Calculated properties

We ran PW91+SOC on rock salt vanadium(IV) carbide and found that its density of states within about 0.2 eV of the Fermi level is 0.536 states/eV per atom and its mean Fermi velocity is 4.865 10⁵ m/s.
We ran DFT (PBEsol) on LuGaO3 (P63/mmc) (uniaxial strain ∥ [1-100]: -3.6%, transverse dimensions constant) and found that its uniaxial stress, positive in tension is -10.84 GPa.
We ran DFT (PBEsol) on OsSi (Pm-3m) (+1.5% shear strain between [110] and [001]) and found that its energy relative to the unstrained cell is 0.716 meV/atom and its shear stress is 1.211 GPa.
When ordered Sn0.5Ge0.5 (R-3m) (biaxial ε_∥ = +3%, (0001) plane) is calculated with PET-MAD-S 1.6 (machine-learned potential), the energy relative to the unstrained cell is 13.28 meV/atom and the mean in-plane stress, positive in tension is 2.409 GPa.
When LiPt6Pd (P4/mmm) is calculated with PW91, the density of states within about 0.2 eV of the Fermi level is 1.065 states/eV per atom.
We ran revPBE on RuTiO4 (Cmmm) and found that its net magnetic moment is 0.2 μB per atom.
When SrMgS2 (R-3m) (+1% uniaxial strain along [11-20]) is calculated with DFT (PBE), the lattice constant c is 19.51 Å, the density is 3.231 g/cm³, the mean distance to the nearest neighbour is 2.752 Å, the shortest distance from Mg to its first shell of neighbours is 2.685 Å, the longest distance from Mg to its first shell of neighbours is 2.719 Å and the mean transverse strain is -0.274 %.
Experimentally, CdCl2 (R-3m) has a band gap of 6.4 eV (single crystal, near-normal-incidence reflectance). When CdCl2 (R-3m) is calculated with GW (G0W0 from PBE), the theoretical band gap is 5.3 eV.